{"formula": "Sc3In2GaSe6Te3", "case": "sheet", "xc": "DFT (PBEsol)", "remark": "doubtful", "vacuum work function [eV]": 5.31}
{"formula": "CuPt-ordered GaP0.5As0.5", "xc": "HSE06@PBE", "calculated bandgap [eV]": 1.48, "expt.": "GaP0.5As0.5 (alloy, F-43m): band gap 2.0 eV (300 K)"}
{"formula": "rocksalt InN", "sg": "Fm-3m, No. 225", "xc": "PBE+rVV10L", "average volume per atom [A^3/atom]": 12.9, "expt.": "InN (P63mc): volume 15.39 Å³/atom (diffraction)"}
{"formula": "monoclinic Zr2CN", "sg": "C2/m, No. 12", "case": "(001)-plane biaxial strain: +1.2%", "xc": "DFT (PBE)", "average volume per atom [A^3/atom]": 12.8}
{"formula": "In3GaAs4", "sg": "R3m", "xc": "PET-MAD-S 1.6 (machine-learned potential)", "average volume per atom [A^3/atom]": 27.0}
{"formula": "B2 TiAu", "sg": "Pm-3m", "xc": "DFT (PBEsol)", "enthalpy of formation [eV atom⁻¹]": -0.35}
{"formula": "tetragonal Ga2S2Te", "sg": "I41md, No. 109", "case": "(001)-plane biaxial strain: +3.6%", "xc": "r2SCAN+D3(BJ)", "conduction-band effective mass [m_0]": 0.51}
{"formula": "cubic Si", "sg": "Ia-3, No. 206", "xc": "PW91", "remark": "doubtful", "VRH shear modulus G [GPa]": 63.83, "E_Hill [GPa]": 152.5, "ν (Hill average)": 0.194, "Vickers hardness (empirical model) [GPa]": 9.638, "polycrystalline P-wave velocity [km/s]": 8.179, "S-wave velocity of the polycrystalline material [km/s]": 5.037, "expt.": "Si (Fd-3m): shear modulus 67 GPa (polycrystal, 298 K), Young's modulus 163 GPa (single crystal, listed for {111} crack plane), Poisson's ratio 0.23 (substrate, approximate), Knoop hardness 1100 kgf/mm², or 10.79 GPa (298 K), longitudinal speed of sound 8.99 km/s (single crystal), transverse speed of sound 5.84 km/s (approximate, anisotropic)"}
{"formula": "tetragonal V3Re", "sg": "P4/mmm, No. 123", "xc": "DFT (LDA)", "average DOS within approximately ±0.2 eV of the Fermi level [states/eV per atom]": 1.069, "average Fermi velocity [10⁵ m/s]": 3.920}
{"formula": "trigonal Li2MnN2", "sg": "P-3m1, No. 164", "case": "+1.5% [1-100] uniaxial strain, lateral dimensions fixed", "xc": "DFT (r2SCAN)", "nearest-neighbor distance averaged over all atoms [angstrom]": 1.952, "shortest bond length from Li to its first coordination sphere [angstrom]": 1.929, "longest Li bond length in the first coordination shell [angstrom]": 1.937}
{"formula": "monoclinic CoNiGeSi", "sg": "P21, No. 4", "case": "(001)-plane biaxial strain: +2%", "xc": "DFT (PBE)", "cell parameter a [angstrom]": 4.671, "b-axis lattice constant [angstrom]": 4.650, "lattice constant c [angstrom]": 4.498, "volumetric mass density [g/cc]": 7.423, "nearest-neighbor distance averaged over all atoms [angstrom]": 2.378, "shortest bond length from Ge to its first coordination sphere [angstrom]": 2.388}
{"formula": "Ge2SSe3", "sg": "C2", "case": "+1% biaxial strain in the (100) plane", "xc": "revPBE", "E_strain [meV atom⁻¹]": -0.022, "direction-averaged in-plane stress σ_ip (positive for tension) [GPa]": 0.147}
{"formula": "rhombohedral Ti2CAl", "sg": "R-3m, No. 166", "case": "pressure: 2 GPa", "xc": "DFT (r2SCAN)", "average DOS within approximately ±0.2 eV of the Fermi level [states/eV per atom]": 0.316, "average Fermi velocity [10⁵ m/s]": 4.328}
{"formula": "tetragonal B2PN", "sg": "P-4m2, No. 115", "xc": "DFT (PBEsol)", "volumetric mass density [g/cc]": 3.212, "nearest-neighbor distance averaged over all atoms [angstrom]": 1.728, "cell parameter a [angstrom]": 2.886, "lattice constant c [angstrom]": 4.134, "avg. NN distance at the P site (4 neighbors) [angstrom]": 1.888}
{"formula": "trigonal Sn2GeSeTe2", "sg": "P3m1, No. 156", "xc": "SevenNet-0 (machine-learned potential)", "enthalpy of formation [eV atom⁻¹]": -0.28}
{"formula": "triclinic In3As2Sb", "sg": "P1, No. 1", "case": "(010)-plane biaxial strain: +1.5%", "xc": "DFT (r2SCAN)", "longest In bond length in the first coordination shell [angstrom]": 2.849, "strain perpendicular to the (010) plane [%]": -0.961}
{"formula": "orthorhombic LiPdCu", "sg": "Imma, No. 74", "case": "same cell size and shape as LiAuCu", "xc": "LAK", "average DOS within approximately ±0.2 eV of the Fermi level [states/eV per atom]": 0.270}
{"formula": "GeO", "case": "sheet, on the lattice of NiO", "xc": "SevenNet-0 (machine-learned potential)", "minimum optical phonon frequency ω_min at the Γ point (imaginary modes negative) [1/cm]": -164.4}
{"formula": "trigonal ordered In0.75Al0.25N", "sg": "P3m1, No. 156", "xc": "GW (G0W0@PBEsol)", "calculated bandgap [eV]": 0.77}
{"formula": "Ag3CuIn4", "sg": "Pmm2", "case": "+1.5% biaxial strain in the (001) plane", "xc": "DFT (PBEsol)", "average DOS within approximately ±0.2 eV of the Fermi level [states/eV per atom]": 0.359}
{"formula": "wurtzite ZnTe", "case": "(0001)-plane biaxial strain: +1.5%", "xc": "PBE+D3(BJ)", "average volume per atom [A^3/atom]": 28.8, "expt.": "unstrained ZnTe (P63mc): volume 27.59 Å³/atom (diffraction)"}
{"formula": "PtTe2", "sg": "P-3m1", "xc": "r2SCAN+rVV10", "remark": "without LO-TO splitting", "ω_max(Γ) [1/cm]": 169}
{"formula": "hexagonal Na3N", "sg": "P63/mmc, No. 194", "xc": "DFT (PBEsol)", "remark": "doubtful: the cell is unstable against strain in DFT", "bulk modulus B_0 [GPa]": 34}
{"formula": "tetragonal TaRhCu2", "sg": "P4/mmm, No. 123", "xc": "SevenNet-0 (machine-learned potential)", "minimum optical phonon frequency ω_min at the Γ point (imaginary modes negative) [1/cm]": 96.75}